* CrNbO4 [Cmmm]: r²SCAN ΔEf -2.68 eV atom⁻¹
* trigonal germanium(II) bromide (GeBr₂) [P3̄]: r²SCAN+rVV10 ΔEf -0.56 eV atom⁻¹
* tetragonal rubidium metaarsenite (RbAsO₂) [I4̄]: GGA-PBEsol ΔEf -1.52 eV atom⁻¹
* Ag3Sb [Pmm2]: r²SCAN ΔEf 0.12 eV atom⁻¹; vs experiment: formation enthalpy = 1.13 kJ/mol (powder, EMF of galvanic cells against temperature)
* orthorhombic NiPdH₂ [Fdd2]: r²SCAN ΔEf 0.01 eV atom⁻¹
* trigonal Sc₂HfHg₃C₂ [P3̄m1]: r²SCAN+rVV10 ΔEf -0.62 eV atom⁻¹
* tetragonal SrGa₆Al₂ [P4/mmm]: r²SCAN+rVV10 ΔEf -0.15 eV atom⁻¹
* ThIrSi3 [I4mm]: r²SCAN ΔEf -0.85 eV atom⁻¹
* Ti4MoSb [Cmmm]: r²SCAN ΔEf -0.22 eV atom⁻¹
* tetragonal Sr₂ZnMoN₄ [I4̄]: GGA-PBE ΔEf -0.61 eV atom⁻¹
* Th3P4-type La₃Se₄: r²SCAN ΔEf -2.30 eV atom⁻¹; vs experiment: formation enthalpy = -1340 kJ/mol (298 K)
* hexagonal ThRhP [P6₃/mmc]: GGA-PBEsol ΔEf -1.36 eV atom⁻¹